DFT results

r2SCAN predicts that Ga$_7$Te$_{10}$ (R32, No. 155) (under an applied pressure of 6 GPa) has a theoretical energy band gap of 0.99 eV. rigid-ion Morse (force field) predicts that BaTiO3 (Pm) (remark: doubtful) has an atomic volume of 12.8 A^3/atom. When BaTiO3 (R3m) is measured, the volume is 12.83 Å³/atom (diffraction). PET-OMat-S+D3(BJ) (machine-learned potential) gives HfSSe (C2/m) (+1.2% shear strain between [010] and [100]) (remark: without LO-TO splitting) a top zone-centre optical mode of 310 cm⁻¹. PBEsol predicts that Ga$_3$AlSbPAs$_2$ (Pm, No. 6) ((001)-plane biaxial strain: -1.5%) (remark: doubtful) has a harmonic average of the effective mass of holes over crystal directions of 0.136 m_e. r2SCAN gives GaSc$_6$InN$_8$ (C2/m, No. 12) an electron band mass of 0.33 m_e. PBE gives InTe (I4/mcm, No. 140) an atomic volume of 33.6 A^3/atom. Measurements on InTe (Fm-3m) find a volume of 29.22 Å³/atom (diffraction). PBE+U predicts that CdNi$_2$P$_2$O$_8$ (Fddd, No. 70) has a total magnetic moment per atom of 0.00 μB/atom. LDA predicts that a sheet of GaBCO (remark: doubtful) has an ionization potential of 6.58 eV. PBEsol gives Mg$_2$ZnO$_3$ (I4/mmm, No. 139) ((001)-plane biaxial strain: +1.6%) a harmonic average of the effective mass of holes over crystal directions of 0.873 m_e, an energy relative to the unstrained structure of 4.055 meV/atom and a mean in-plane normal stress in the tension-positive convention of 4.363 GPa. PET-OMAD-S (machine-learned potential) gives LiMg (P4/mmm) (remark: doubtful) a bulk modulus B of 25 GPa. PBE+D3(BJ) gives Hf$_3$S$_5$Se (P3m1, No. 156) (remark: without LO-TO splitting) a top zone-centre optical mode of 329 cm⁻¹. PBEsol predicts that CdZnSSe (Pmm2, No. 25) has an electron band mass of 0.10 m_e. optB86b-vdW predicts that 1T-NbTe$_2$ (P$\bar{3}$m1, No. 164) (remark: doubtful: it includes the strain energy of another functional's geometry) has a formation energy from the elements of -0.42 eV per atom. PBEsol gives a sheet of VSnS$_4$ (both in-plane lattice constants changed by +1%) a theoretical energy band gap of 0.00 eV. PBE+D3(BJ) predicts that W$_2$Sn$_2$SSe$_7$ (Pm, No. 6) has a density of 6.599 g/cc, an average nearest-neighbour interatomic distance of 2.545 Å, an a-axis length of 5.586 Å, a b of 3.504 Å, a c-axis length of 15.34 Å and a lattice angle β of the conventional cell of 94.22 °. SevenNet-l3i5 (machine-learned potential) predicts that WMoN$_2$ (Pmm2, No. 25) (uniaxial strain ε = +0.75% along [010]) has a lowest optical-branch frequency at the BZ center (negative for an imaginary mode) of 33.60 cm⁻¹.